First-principles data

La4Pd2Zn2BC [I4/mmm], -1.2% uniaxial strain along [100] by DFT-PBEsol (remark: without LO-TO splitting) => highest Γ-point phonon frequency 802 cm^-1
L12 Ni3Ge, biaxial ε_∥ = -1.5%, (111) plane by CHGNet 0.3.0 (machine-learned potential) (remark: without LO-TO splitting) => highest Γ-point phonon frequency 210 cm^-1
ZnLi2SiS4 [Pmn21] by DFT-PBEsol (remark: without LO-TO splitting) => highest Γ-point phonon frequency 536 cm^-1
C54 TiGe2, (100)-plane biaxial strain: +2%, cell clamped out of plane by hybrid DFT (HSE06) (remark: without LO-TO splitting) => highest Γ-point phonon frequency 285 cm^-1
NiCu2Zn [Fm-3m] by HISS (remark: without LO-TO splitting) => highest Γ-point phonon frequency 242 cm^-1
Cs2SiH6 [Fm-3m] by PET-OMAD-S (machine-learned potential) (remark: without LO-TO splitting) => highest Γ-point phonon frequency 1735 cm^-1
ordered MoS0.5Se0.5Te [P3m1] by r2SCAN+D3(BJ) (remark: without LO-TO splitting) => highest Γ-point phonon frequency 420 cm^-1
orthorhombic BaF2 [Pnma] by DFT (LDA) (remark: without LO-TO splitting) => highest Γ-point phonon frequency 354 cm^-1 [lab value: BaF2 (fluorite, Fm-3m): highest zone-centre phonon = 240.9 cm⁻¹ (single crystal, 300 K, Raman spectroscopy)]